Calculated properties

In experiments on unstrained CdSiAs2 (chalcopyrite, I-42d), the band gap is 1.55 eV (298 K, direct). We ran PBE on chalcopyrite cadmium silicon arsenide (+4.5% isotropic strain within the (001) plane) and found that its calculated band gap is 0.00 eV.
We ran PBE+D3(BJ) on SnZnO2 (P4mm, #99) (remark: doubtful: the cell is unstable against strain in DFT) and found that its elastic constant C11 is 90.60 GPa, its elastic constant C12 is 83.83 GPa, its elastic constant C13 is 9.67 GPa, its elastic constant C33 is 20.55 GPa and its elastic constant C44 is -5.16 GPa.
We ran SevenNet-0+D3(BJ) (machine-learned potential) on CdCs2Te2O6 (R-3m, #166) (remark: without LO-TO splitting) and found that its highest zone-center phonon is 733 cm⁻¹.
We ran PBE on ZnMgO2 (P3m1, #156) and found that its density is 4.119 g/cm³, its mean distance to the nearest neighbour is 1.995 Å, its lattice constant a is 3.295 Å, its lattice constant c is 15.65 Å and its mean distance from the Mg site to its 4 nearest neighbours is 1.992 Å.
We ran SevenNet-0 (machine-learned potential) on TiHfMg2O6 (I4mm, #107) (remark: without LO-TO splitting) and found that its highest zone-center phonon is 838 cm⁻¹.
When wurtzite tin carbide (-0.75% isotropic strain within the (0001) plane) is calculated with PBE, the lattice constant a is 3.564 Å, the lattice constant c is 5.894 Å, the density is 6.697 g/cm³, the mean distance to the nearest neighbour is 2.187 Å, the shortest distance from C to its first shell of neighbours is 2.187 Å and the longest distance from C to its first shell of neighbours is 2.205 Å.
When CsCl-type RbBr (Pm-3m) (+0.75% uniaxial strain along [110]) is calculated with PBE, the energy relative to the unstrained cell is 0.088 meV/atom and the uniaxial stress, positive in tension is 0.103 GPa.
In experiments on Ca3NSb (Pm-3m), the volume is 22.87 Å³/atom (diffraction). We ran PBEsol on antiperovskite Ca3NSb and found that its volume is 22.3 Å³ per atom.
We ran PET-MAD-S 1.6 (machine-learned potential) on AgCaAs (P-62m, #189) (+1.6% isotropic strain within the (0001) plane) and found that its lowest optical phonon at the zone centre (negative if imaginary) is 66.43 cm⁻¹.
When PbSnSTe (R3m) (at 1 GPa) is calculated with r2SCAN, the calculated smallest direct gap is 0.333 eV.
When a freestanding sheet of W2Se3S (under an in-plane biaxial strain of +2%) is calculated with WC, the electron affinity is 4.01 eV.
When NbTi3Si2Ge2 (Pmm2) is calculated with PET-OMAD-S (machine-learned potential), the bulk modulus is 142 GPa.
We ran PET-OMat-S (machine-learned potential) on NiPdGeSi (Pmc2_1, #26) (+1.2% axial strain in the [100] direction) and found that its energy relative to the unstrained cell is 0.260 meV/atom and its uniaxial stress, positive in tension is 0.481 GPa.
When SnRuCa2O6 (P4/mmm, #123) is calculated with PBE, the density is 5.165 g/cm³, the mean distance to the nearest neighbour is 2.141 Å, the lattice constant a is 3.966 Å, the lattice constant c is 8.091 Å and the mean distance from the Ca site to its 12 nearest neighbours is 2.824 Å.
When ZnCd2MgO4 (Pm, #6) is calculated with RPBE, the lowest optical phonon at the zone centre (negative if imaginary) is 60.42 cm⁻¹.
We ran PBE on W2GeSiTe8 (Pmmm, #47) and found that its density of states within about 0.4 eV of the Fermi level is 0.876 states/eV per atom.